Calculated properties

Sn6SiO8 (space group P6_3mc, hexagonal) by DFT-PBEsol -> theoretical smallest direct gap 1.827 eV
V2IrNiSi2 (space group R3m) by PET-OMat-S (machine-learned potential) -> lowest optical phonon at the zone centre (negative if imaginary) 64.29 cm⁻¹
Hf2S2SeTe (space group Cm, monoclinic) by r2SCAN+D3(BJ) -> lattice constant a 26.03 Å, lattice constant b 3.716 Å, lattice constant c 6.449 Å, density 6.867 g/cm³, mean distance to the nearest neighbour 2.612 Å, β of the conventional cell 103.2 °
ordered Sn2.25Si0.75O4 (space group C222, orthorhombic), biaxial ε∥ = +3%, (001) plane by PET-MAD-S 1.6 (machine-learned potential) -> volume 15.1 Å³ per atom
PdNi3 (space group Cmmm, orthorhombic), [001] axis strained by +1%, remaining dimensions unchanged by PW91 -> magnetic moment 0.59 μB per atom; vs experiment: unstrained Ni0.75Pd0.25 (alloy, Fm-3m): saturation moment per atom = 0.59 μB
Y2MgSnO6 (space group P4/mmm, tetragonal) by MACE-MPA-0 (machine-learned potential) (remark: without LO-TO splitting) -> highest zone-center phonon 862 cm⁻¹
BaPbSn2O6 (space group Amm2, orthorhombic) by DFT-r2SCAN -> lowest optical phonon at the zone centre (negative if imaginary) -25.97 cm⁻¹
Ba2PbO4 (space group Pbam, orthorhombic), same cell size and shape as Sr2PbO4 by DFT-PBEsol -> electron effective mass 0.45 electron masses
GeBiSbTe4 (space group R3m, rhombohedral) by DFT (LDA) (remark: doubtful: the gap is so narrow that the bands may be inverted) -> electron effective mass 0.12 electron masses
antiperovskite Ca3PbO, under 3 GPa pressure by rSCAN (remark: doubtful: the differences between the cells may be largely numerical noise or rounding) -> lowest optical phonon at the zone centre (negative if imaginary) 78.50 cm⁻¹
BaTiO2S (space group Pm, monoclinic) by DFT (LDA) -> static dielectric constant 24.9
VO2(R), moments aligned ferromagnetically by PBE+U -> density of states within about 0.4 eV of the Fermi level 0.552 states/eV per atom, spin polarisation near the Fermi level 99.99 %, largest spin moment on one atom 1.196 μB
AuCu3-type ThSn3 (space group Pm-3m) by SevenNet-0 (machine-learned potential) -> shear modulus (Hill average) 10.54 GPa, Young's modulus (Hill average) 29.89 GPa, elastic constant C11 64.89 GPa, elastic constant C12 57.80 GPa, elastic constant C44 21.01 GPa, Poisson's ratio (Hill average) 0.417
RuVO4 (space group P-421m) by SevenNet-l3i5 (machine-learned potential) (remark: doubtful: it relaxed to a cell whose proportions differ from the given one's by over 8%) -> volume 10.6 Å³ per atom
ordered Si0.625Ge0.375 (space group P-43m, cubic) by B3LYP -> theoretical band gap 1.75 eV
Bi4Sn (space group I4/mmm, tetragonal) by r2SCAN+D3(BJ) -> theoretical band gap 0.00 eV
Ti3NbCo8 (space group P-4m2, tetragonal), -1% axial strain in the [110] direction by DFT-PBEsol -> density of states within about 0.4 eV of the Fermi level 1.415 states/eV per atom, energy relative to the unstrained cell 1.073 meV/atom, uniaxial stress, positive in tension -2.692 GPa
Ba2Hf2P3Cl3 (space group P-6m2, hexagonal), biaxial ε∥ = -3%, (0001) plane by DFT-PBEsol -> strain normal to the (0001) plane 1.273 %
Ba2CoSe2O6Cl2 (space group Pnnm, orthorhombic) by DFT-PBEsol -> magnetic moment 0.23 μB per atom
Mg2TiGeO6 (space group R3, rhombohedral) by RPBE -> theoretical smallest direct gap 3.430 eV
rhombohedral LaAlO3 by HSE06@PBE -> theoretical smallest direct gap 5.992 eV; vs experiment: band gap = 5.5 eV (rhombohedral perovskite, single crystal, 300 K, VUV optical absorption)
Ag, -3% axial strain in the [110] direction by DFT-PBE -> theoretical band gap 0.00 eV; vs experiment: unstrained Ag (Fm-3m): band gap = 0 eV (a metal, no gap)
Rb2TaNbO6 (space group P4/mmm, tetragonal) by DFT (LDA) -> lowest optical phonon at the zone centre (negative if imaginary) -183.3 cm⁻¹
BaPbRu2O6 (space group P4_2/mcm, tetragonal) by DFT-PBE -> density of states within about 0.4 eV of the Fermi level 0.563 states/eV per atom, spin polarisation near the Fermi level -13.24 %, largest spin moment on one atom 0.829 μB
orthorhombic PtSi, sheared by +1.5% between the [001] and [100] axes by CHGNet 0.3.0 (machine-learned potential) -> energy relative to the unstrained cell 0.298 meV/atom, shear stress 0.457 GPa
Al4TeSe2S (space group P3m1, trigonal), biaxial ε∥ = +0.75%, (0001) plane by PBE0 -> theoretical band gap 2.16 eV
Li2MgPb (space group P6_3/mmc, hexagonal), biaxial ε∥ = -1.2%, (10-10) plane by DFT-HSE06 -> theoretical band gap 0.00 eV
W2NbReS8 (space group P3m1, trigonal) by rev-vdW-DF2 -> density of states within about 0.4 eV of the Fermi level 0.380 states/eV per atom, spin polarisation near the Fermi level 3.34 %, largest spin moment on one atom 0.149 μB
FeCoB (space group Ima2, orthorhombic), biaxial ε∥ = +0.75%, (001) plane by DFT (LDA) -> volume 8.4 Å³ per atom
Rb4ZrSe4 (space group P-43m), +2% biaxial strain in the (110) plane by HSE06@PBE -> theoretical band gap 3.51 eV
Fe2SbPSe6, sheet by r2SCAN+rVV10 -> magnetic moment 0.20 μB per atom
GeSb2Se2Te2, sheet by DFT-PBE (remark: doubtful) -> electron affinity 3.99 eV